Simulation summary

- Au2Cu in #139: SCAN density of states within about 0.2 eV of the Fermi energy 0.243 states/eV per atom, mean magnitude of the group velocity on the Fermi surface 11.29 10⁵ m/s
- Na2Zn2PAs in P-6m2: WC (remark: doubtful) direction-averaged hole mass m_h (harmonic mean) 0.129 mₑ
- Rb2Cd2OSe2 in C2/m: r²SCAN CBM effective mass 0.23 mₑ
- InSbO3 in R3m, at 1.5 GPa: r²SCAN static dielectric constant ε_0 9.1
- antifluorite K2Te, under uniaxial strain of +3% in the [001] direction: SCAN computed minimum direct band gap 2.593 eV
- HfNiSi2 in #129: r²SCAN formation energy per atom -0.62 eV/atom
- ZnIn2SnAs4 in #121: PET-OMat-S (machine-learned potential) volume per atom 28.0 Å³ per atom
- In2Ga2AsSbP2 in #6, under 1 GPa: r²SCAN volume per atom 25.2 Å³ per atom
- TiRu2In in #225: rev-vdW-DF2 density of states within about 0.2 eV of the Fermi energy 1.054 states/eV per atom, mean magnitude of the group velocity on the Fermi surface 2.729 10⁵ m/s
- Sr2NiAl2Ga in #187: r²SCAN volume per atom 25.3 Å³ per atom
- Li2TiTeO6 in #225: r²SCAN absorption edge at α = 10 μm⁻¹ 3.614 eV, R(589 nm) 14.28 %, refractive index n (λ = 589 nm) 2.215, 589 nm extinction coefficient 0.000, refractive index n (λ = 193 nm) 1.756, 193 nm extinction coefficient 0.743
- CoPd5 in #189, biaxially strained by +1.5% in the (10-10) plane: DFT-LDA total magnetic moment per atom 0.64 μB/atom
- Ti2Cu3Ga in #123: GGA-PBEsol total magnetic moment per atom 0.12 μB/atom
- Li3Ru in #194, with the lattice vectors of Mg3Ru: GGA-PBEsol average nearest-neighbor distance 2.726 Å, mean Li-site bond distance (CN = 12) 2.914 Å
- BiTaO4 in #88: r²SCAN volume per atom 13.4 Å³ per atom; vs measured: BiTaO4 (Pnna): volume 13.72 Å³/atom (diffraction)
- AlSiTe3 in #12: DFT-LDA volume per atom 28.1 Å³ per atom
- La4Sc2O9 in #164, with the lattice vectors of La4Y2O9: HSE computed bandgap 4.60 eV
- B3 MgSe, biaxially strained by -2.25% in the (110) plane: r²SCAN minimum optical phonon frequency ω_min at the Γ point (imaginary modes negative) 280.1 cm^-1
- CuGaC4N4 in #215, uniaxial strain ∥ [111]: +1.5%, transverse dimensions constant: r²SCAN E_strain 0.866 meV/atom, σ_uniaxial (tensile > 0) 0.944 GPa
- gamma′-Fe3PdN: r²SCAN computed bandgap 0.00 eV
- Fe3Si in Fm-3m, -0.8% uniaxial strain along [001]: DFT-LDA density of states within about 0.2 eV of the Fermi energy 1.066 states/eV per atom, mean magnitude of the group velocity on the Fermi surface 1.630 10⁵ m/s, spin polarization near the Fermi level 47.84 %, largest atomic spin magnetic moment 2.278 μB, E_strain 0.372 meV/atom, σ_uniaxial (tensile > 0) -1.530 GPa; vs measured: unstrained Fe3Si (Fm-3m): ordered moment 2.2 μB (for Fe, the larger of two, with eight Fe neighbours)
- PdNi2Sn4 in #166, under 8 GPa: r²SCAN volume per atom 17.9 Å³ per atom
- NaH3N3C3O3Cl in R3m: GW (G0W0@HSE06) computed bandgap 8.98 eV
- VNb2Mn3 in #123: PET-OMat-S (machine-learned potential) G_VRH 88.69 GPa, VRH Young's modulus 232.9 GPa, elastic stiffness constant C11 388.7 GPa, elastic stiffness constant C12 110.4 GPa, elastic stiffness constant C13 120.2 GPa, elastic stiffness constant C33 389.1 GPa
- Nb2Ni3Co in #166: r²SCAN elastic stiffness constant C33 399.2 GPa, elastic stiffness constant C44 109.3 GPa, ν (Hill average) 0.309, longitudinal sound velocity v_l (polycrystalline) 6.366 km/s, aggregate shear-wave velocity V_S 3.344 km/s, Debye temperature (elastic) 478.1 K
- InGa2SbAs4 in Pmm2: r²SCAN formation energy per atom -0.14 eV/atom
- Li3NbO4 in #139: DFT-LDA (remark: doubtful) average ε_∞ 4.912, directionally averaged long-wavelength refractive index 2.216
- Ba2SrInO in P4/mmm: r²SCAN lattice parameter c 5.106 Å, theoretical density 5.165 g cm⁻³, average nearest-neighbor distance 2.891 Å
- NaIrTe2 in #164: PET-OMAD-S (machine-learned potential) G_VRH 27.40 GPa, VRH Young's modulus 70.06 GPa, elastic stiffness constant C11 120.0 GPa, elastic stiffness constant C12 41.72 GPa, elastic stiffness constant C13 32.43 GPa, elastic stiffness constant C33 56.95 GPa
- CrGa2Se4 in P-3m1: r2SCAN+rVV10 density of states within about 0.2 eV of the Fermi energy 0.384 states/eV per atom, spin polarization near the Fermi level 71.63 %, largest atomic spin magnetic moment 3.619 μB
- SnSi3 in #10: r²SCAN mean Sn-site bond distance (CN = 4) 2.578 Å
- Rb2NaInBr4 in P2/m: GGA-PBEsol static dielectric constant ε_0 9.5